We ran rigid-ion Morse (force field) on Sn3SiO8 [R-3] and found that its G_VRH is 111.8 GPa, its polycrystalline Young's modulus (Hill) is 291.6 GPa, its elastic tensor component C11 is 448.6 GPa, its elastic tensor component C12 is 188.1 GPa, its elastic tensor component C13 is 124.1 GPa and its elastic tensor component C33 is 468.2 GPa. When orthorhombic Co2Cr2O7 [Fdd2] is calculated with PBE+U, the a-axis length is 8.616 Å, the b is 20.01 Å and the unit-cell parameter c is 6.672 Å. We ran SevenNet-0 (machine-learned potential) on orthorhombic ordered Y2Hf0.5Zr0.5O5 [Amm2] and found that its G_VRH is 47.06 GPa, its polycrystalline Young's modulus (Hill) is 127.0 GPa, its Poisson's ratio from the Hill-averaged bulk and shear moduli is 0.349, its longitudinal wave speed cL in a polycrystal is 6.311 km s⁻¹, its polycrystalline transverse sound velocity is 3.036 km s⁻¹ and its Debye temperature from elastic constants is 403.6 K. When Ga2AlPAs2 [Imm2] (+2.4% uniaxial strain along [001]) is calculated with DFT (LDA), the E_strained − E_unstrained is 3.276 meV per atom and the σ (uniaxial, tension positive) is 2.083 GPa. When orthorhombic ordered Sn0.5Si0.5O2 [Cmmm] (+1.5% (001) biaxial strain, out-of-plane dimension fixed) is calculated with DFT (PBE), the frequency of the lowest Γ-point optical mode (negative values denote imaginary frequencies) is 154.7 cm^-1 and the average ε∞ is 4.292. When NbO2 [I41/amd] (at 9 GPa) is calculated with PET-OMAD-S (machine-learned potential), the atomic volume is 11.2 A^3/atom. Measurements on NbO2 (I41/a) at ambient pressure find a volume of 11.69 Å³/atom (diffraction). When B1 silver monochloride (-1.5% uniaxial deformation along [001]) is calculated with r²SCAN+D4, the frequency of the lowest Γ-point optical mode (negative values denote imaginary frequencies) is 114.8 cm^-1 and the average ε∞ is 4.585. When unstrained AgCl (NaCl type, Fm-3m) is measured, the electronic permittivity is 4.01. When cubic NiSb3 [Im-3] (constrained to the RhSb3 lattice) is calculated with DFT (r2SCAN), the N(E) within ~0.4 eV of EF is 0.515 states/eV per atom. We ran DFT (PBEsol) on rhombohedral SrAl2HfO6 [R32] and found that its formation energy from the elements is -3.11 eV/atom. When ε-indium(II) selenide is calculated with r²SCAN+rVV10, the atomic volume is 29.4 A^3/atom. When 1T-stannic selenide is calculated with r²SCAN+rVV10, the frequency of the lowest Γ-point optical mode (negative values denote imaginary frequencies) is 122.9 cm^-1. When orthorhombic Ga2AlAs3 [Imm2] is calculated with SevenNet-l3i5 (machine-learned potential), the atomic volume is 23.8 A^3/atom.